* As$_2$N$_2$Nb$_3$Ta (space group #8), at a pressure of 3 GPa: DFT (r2SCAN) V/N 13.9 Å3/atom
* C$_5$Mo$_2$WZr$_2$ (space group #160): PET-OMAD-S (machine-learned potential) bulk modulus K 279 GPa
* Co$_3$Pt$_5$ (space group #65), magnetic moments reversed on every other (100) plane: DFT (r2SCAN) V/N 14.0 Å3/atom
* AgIn$_4$LiPb$_2$Sr$_2$ (space group #38): DFT-PBEsol enthalpy of formation -0.34 eV/atom
* MgPdPt$_4$Sb (space group #123): optB86b-vdW DOS within ~0.2 eV of E$_F$ 0.379 states/eV per atom
* K2NiF4-type FeO$_4$Sr$_2$, ++−− spin pattern: hybrid DFT (HSE06) magnetic moment per atom 0.00 μB per atom
* Al$_2$NiSr (space group #63): PBEsol+DMFT long-time d-shell moment in the paramagnet (maximum over sites) 0.032 μB, max. d-shell μ$_{inst}$ 0.929 μB, quasiparticle mass renormalization 1.059
* HfK$_2$Li$_2$S$_4$ (space group #12): hybrid DFT (HSE06) calculated E$_g$ 2.45 eV
* As$_2$BaCaHg (space group #36): rev-vdW-DF2 calculated direct gap E$_g$,dir 0.185 eV
* LaNOV (space group #123): PET-OMat-S (machine-learned potential) Debye temperature from elastic constants 439.3 K
* Pb$_5$S$_5$Se$_2$Zn$_2$ (space group #8): SevenNet-l3i5 (machine-learned potential) bulk modulus K 28 GPa
* CuMoF6 (space group R-3): DFT-PBEsol enthalpy of formation -2.12 eV/atom
* Ge$_4$Ir$_4$Zr$_3$ (space group #71): PET-OMat-S (machine-learned potential) enthalpy of formation -0.74 eV/atom
* Cl$_2$FLa (space group #160): vdW-DF2 V/N 25.3 Å3/atom
* B$_4$Co$_3$Ir$_3$Sc$_2$ (space group #191): DFT (r2SCAN) calculated E$_g$ 0.00 eV
* AsCuSe (space group #11): DFT-PBEsol V/N 17.4 Å3/atom; vs expt.: AsCuSe (Pbcn): volume = 21.29 Å³/atom (diffraction)
* ordered In$_{0.6}$Al$_{0.4}$Sb (space group #160): optB88-vdW calculated direct gap E$_g$,dir 0.180 eV
* CoCuNi (space group #156), at a pressure of 12 GPa: DFT-PBEsol volumetric strain -5.019 %
* Fe5Si (space group C2/m), spins ferromagnetic: DFT (LDA) magnetic moment per atom 1.47 μB per atom
* BaH$_3$Ra$_2$Sc$_3$Si$_3$ (space group #146): revPBE0 calculated E$_g$ 2.17 eV
* CaHF (space group Pmmn): LAK calculated direct gap E$_g$,dir 3.172 eV
* Rb2SCl4Br2 (space group I4/mmm): hybrid DFT (HSE06) CBM effective mass 0.54 m_e
* HgS$_3$TeZn$_3$ (space group #160), ε$_{biax}$ = -1.6% in the (0001) plane: PET-MAD-S 1.6 (machine-learned potential) total energy per atom referenced to zero strain 3.671 meV per atom, average of the two in-plane principal stresses (tension taken as positive) -1.620 GPa
* Al$_2$Ga$_2$MgO$_8$Zn (space group #44): DFT (r2SCAN) optical absorption threshold at 10 per micron 5.354 eV, optical reflectivity at a wavelength of 589 nm 8.488 %, refractive index at 589 nm 1.822, extinction coefficient κ (λ = 589 nm) 0.000, refractive index at 193 nm 2.041, extinction coefficient κ (λ = 193 nm) 0.275